Computed values

Q: What does HSE give for a thin (100)-oriented layer of Au4Cu5Zn (~13 Å thick, indexed on the ordered crystal's axes, outermost Au replaced by Hg)?
A: The calculated band gap is 0.00 eV.

Q: What does HSE give for orthorhombic dicalcium cuprate [Immm]?
A: The calculated band gap is 0.00 eV.
When Ca2CuO3 (Immm) is measured, the band gap is 1.7 eV (electron spectroscopy).